Calculated properties

formula & space group & case & method & remark & highest-frequency Γ mode without LO–TO splitting [1/cm] & observed \\
\hline
NiCr3C4 & Pmmm & - & PET-OMat-S (machine-learned potential) & without LO-TO splitting & 695 & - \\
GaSb & - & constrained to the InSb lattice & PW91 & without LO-TO splitting & 155 & unstrained GaSb (zinc blende, F-43m): highest zone-centre phonon = 225.6 cm⁻¹ (Raman scattering) \\
AlBN2 & Pmmn & at 6 GPa & rev-vdW-DF2 & without LO-TO splitting & 1224 & - \\
Pb2SeTe & P3m1 & - & DFT (PBEsol) & without LO-TO splitting & 121 & - \\
orthorhombic Ti$_{5}$NiGe$_{3}$Si$_{3}$ & Imm2, no. 44 & - & SevenNet-l3i5 (machine-learned potential) & doubtful: it relaxed to a cell whose proportions differ from the given one's by over 8%; without LO-TO splitting & 382 & - \\
hexagonal RuIr & P$\bar{6}$m2, no. 187 & biaxial ε$_{∥}$ = -3.6%, (0001) plane & DFT (PBE) & without LO-TO splitting & 211 & - \\
B1 LaTe & - & - & AM05 & without LO-TO splitting & 154 & - \\
monoclinic H$_{2}$HgSiO$_{4}$ & Pm, no. 6 & - & MACE-MPA-0 (machine-learned potential) & without LO-TO splitting & 3127 & - \\
Zn2HgS2Se & P3m1 & - & Stillinger-Weber (force field) & without LO-TO splitting & 452 & - \\
monoclinic HfTaTiSi$_{6}$ & P2, no. 3 & - & MACE-MPA-0 (machine-learned potential) & without LO-TO splitting & 379 & - \\
CdZnSSe & P3m1 & +3.6% uniaxial strain along [0001] & PET-OMAD-S (machine-learned potential) & without LO-TO splitting & 260 & - \\
monoclinic TiWO$_{5}$ & Cc, no. 9 & - & PET-MAD-S 1.6 (machine-learned potential) & without LO-TO splitting & 978 & - \\